SCAN run on SnGeS2 in Cmc21 finished: calculated band gap = 1.0 eV
HSE run on SnWO5 in Cm finished: calculated band gap = 3.6 eV
rev-vdW-DF2 run on beta-tin(II) sulfide finished: wavenumber of the lowest-lying optical phonon at the Brillouin zone centre (negative if imaginary) = -72.23 cm^-1
rVV10 run on TiPdS4 in P2/m finished: calculated density = 4.035 g/cm3, avg. NN distance rNN = 2.445 Å, cell parameter a = 5.533 Å, b = 3.525 Å, lattice parameter c = 5.961 Å, interaxial angle β in the conventional cell = 90.89 °
MACE-MPA-0 (machine-learned potential) run on ZrHfCu2 in Pmma, at 8 GPa finished: cell volume per atom = 16 A^3/atom
PET-OMAD-S (machine-learned potential) run on monoclinic Cs3BrI2 in C2/m, no. 12, at 6 GPa finished: cell volume per atom = 34 A^3/atom
PET-MAD-S 1.6+D3(BJ) (machine-learned potential) run on hexagonal cadmium sulphide finished: wavenumber of the lowest-lying optical phonon at the Brillouin zone centre (negative if imaginary) = 38.56 cm^-1
GGA-PBEsol run on hexagonal MoTiN2 in P-6m2, no. 187, at 9 GPa finished: cell volume per atom = 9 A^3/atom
PW91 run on monoclinic ReTiNb2 in P2/m, no. 10 finished: cell volume per atom = 17 A^3/atom
GGA-PBE run on tetragonal InYN2 in P4/mmm, no. 123, +1% uniaxial strain along [110] finished: mean transverse normal strain = -0.251 %
EAM (force field) run on orthorhombic Fe5Pt in Cmmm, no. 65 finished: cell volume per atom = 12 A^3/atom
r²SCAN run on Si4GeCSn2 in Pm finished: calculated band gap = 0.0 eV
GGA-PBE run on GaAl3N4 in P-43m, -1% biaxial strain in the (001) plane finished: wavenumber of the lowest-lying optical phonon at the Brillouin zone centre (negative if imaginary) = 241.2 cm^-1, ε∞ (isotropic average) = 4.889
GGA-PBE run on TiSe2O6 in P21/c finished: cell parameter a = 4.895 Å, b = 8.476 Å, lattice parameter c = 7.119 Å, calculated density = 3.681 g/cm3, avg. NN distance rNN = 1.746 Å, interaxial angle β in the conventional cell = 112.8 ° [lab value: a = 4.741, b = 8.255, c = 6.755 Å (crystal structure determination, on the paper's own axes)]
AM05 run on orthorhombic ZrHfSi2 in Pmm2, no. 25 (remark: doubtful: it includes the strain energy of another functional's geometry) finished: formation enthalpy = -0.7 eV/atom
GGA-PBE run on orthorhombic FeCo in Cmmm, no. 65, +1.5% uniaxial strain along [100] finished: N(E) within ~0.2 eV of EF = 0.870 states/eV per atom, average electron speed at the Fermi level = 3.689 10⁵ m/s, spin polarisation of the electronic states near the Fermi level = -63.43 %, highest spin magnetic moment among all atomic sites = 2.576 μ_B [lab value: unstrained FeCo (Pm-3m): ordered moment 2.9 μB (for Fe)]
GGA-PBE run on orthorhombic Nb3Ta3Sb2 in Pmm2, no. 25 finished: formation enthalpy = -0.2 eV/atom
vdW-DF-C09 run on monoclinic PtIrMn3Mo3 in Pm, no. 6, +3% biaxial strain in the (001) plane finished: N(E) within ~0.2 eV of EF = 1.153 states/eV per atom
rev-vdW-DF2 run on monoclinic SnGe7S2Se6 in Pm, no. 6, -0.8% biaxial strain in the (001) plane finished: calculated band gap = 0.4 eV
PBE+D3(BJ) run on Bi2Sb4Se6Te3, two-dimensional crystal finished: hole effective mass (harmonic mean over directions) = 0.760 mₑ
TPSS run on Pb2TiHfO6 in Pmm2 finished: calculated minimum direct energy gap = 2.352 eV
PET-OMat-S (machine-learned potential) run on orthorhombic Cu5Ni5La2 in Amm2, no. 38, -1.5% biaxial strain in the (001) plane finished: cell volume per atom = 15 A^3/atom
GGA-PBE run on rhombohedral Cu4Ni2Pt in R3m, no. 160 finished: N(E) within ~0.2 eV of EF = 0.668 states/eV per atom
EAM (force field) run on monoclinic ReW3 in P2/m, no. 10, +1% biaxial strain in the (001) plane finished: strain energy = 6.417 meV atom⁻¹, average in-plane stress (tensile positive) = 6.453 GPa